Computed values

Formula	Space group	Case	Functional	Remark	Result	expt.
CaV2O5	Pmmn	Al substituting for V, 1 in 8	HSE06	doubtful	computed widest gap in the density of states around EF 2.414 eV	-
orthorhombic Ag1 Cu2 P1 S4	No. 31	-	HISS	-	computed widest gap in the density of states around EF 3.205 eV; computed electronic gap between occupied and empty levels 3.205 eV	-
triclinic Cd6 Hg1 Te7	No. 1	Bi-for-Te substitution (BiTe) (site 1 of 7), 1/14 substitution	HSE06	-	computed widest gap in the density of states around EF 0.758 eV; computed electronic gap between occupied and empty levels 0.000 eV	-
monoclinic lithium triniobate	No. 8	Mg-for-Li substitution (MgLi), 1/4 substitution	HSE06	-	computed widest gap in the density of states around EF 3.155 eV; computed electronic gap between occupied and empty levels 0.000 eV; largest on-site spin moment 0.159 Bohr magnetons	undoped LiNb3O8 (P21/c): band gap = 3.76 eV (powder, diffuse reflectance)